When MnBaS3 (space group P63/mmc, No. 194) is calculated with r2SCAN meta-GGA, the calculated band gap is 0.00 eV.

When TaScPb2S6 (space group C2/m, No. 12) (uniaxial strain ε = +1% along [100]) is calculated with DFT (PBEsol), the calculated band gap is 0.58 eV.

When BiSbSe2Te (space group R3m, No. 160) is calculated with PBE0 (remark: doubtful: the step to a band edge, which was taken from another method's bands, may not hold here), the calculated band gap is 0.58 eV. Experiment gives BiSbSe2Te (phase not stated) a band gap of 0.3 eV (single crystal, approximate, bulk gap of topological insulator).

We ran r2SCAN meta-GGA on Ti2ZrHfN4 (space group Cmmm, No. 65) (biaxial ε∥ = +4.5%, (001) plane) and found that its calculated band gap is 0.00 eV.

When InAlN2 (space group P3m1) is calculated with PBE+D3, the calculated band gap is 0.89 eV. When Al0.5In0.5N (alloy, wurtzite, P63mc) is measured, the optical gap is 2.56 eV (film, sputtered on sapphire, degenerate n-type 10^20-10^21 cm-3, Burstein-Moss shifted).

When ScB2N3 (space group Cmcm, No. 63) is calculated with DFT-LDA, the calculated band gap is 0.26 eV.

We ran PBEsol0 on Al3NPAs (space group P3m1, No. 156) (biaxial ε∥ = +2%, (0001) plane) and found that its calculated band gap is 0.80 eV.

We ran HSE06@PBE on SrBrI (space group P3m1) and found that its calculated band gap is 5.04 eV. In experiments on SrBrI (Pnma), the optical gap is 5.7 eV (78 K).

When ordered Ge0.25Si0.75O2 (space group C2/m, No. 12) is calculated with HSE06@PBE, the calculated band gap is 5.54 eV.

When Ge2SbAsS5 (space group P3m1, No. 156) is calculated with HSE06@PBE, the calculated band gap is 0.75 eV.

We ran HSE06@PBE on MgZn2Se3 (space group Imm2) and found that its calculated band gap is 2.68 eV.

We ran HSE06@PBE on HfGeO4 (space group Cmmm, No. 65) (biaxial ε∥ = +1%, (001) plane) and found that its calculated band gap is 3.52 eV.

When SnTiTe4 (space group Imma, No. 74) is calculated with r2SCAN meta-GGA, the calculated band gap is 0.00 eV.

We ran HSE06@PBE on ordered AlP0.875As0.125 (space group Cm, No. 8) (with the lattice vectors of Ga8P7As) and found that its calculated band gap is 1.02 eV.

We ran GW (G0W0 from PBE) on ordered Si0.5Ge0.5 (space group R3m, No. 160) (biaxial ε∥ = -0.5%, (0001) plane) and found that its calculated band gap is 0.86 eV. Experiment gives Si0.5Ge0.5 (alloy, amorphous) an optical gap of 1.45 eV (film, hydrogenated a-Si,Ge:H, about 50 at.% Ge, glow discharge, Tauc plot).

We ran GLLB-SC on CdNa2GeO4 (space group I-4m2, No. 119) (external pressure of 3 GPa) and found that its calculated band gap is 2.79 eV.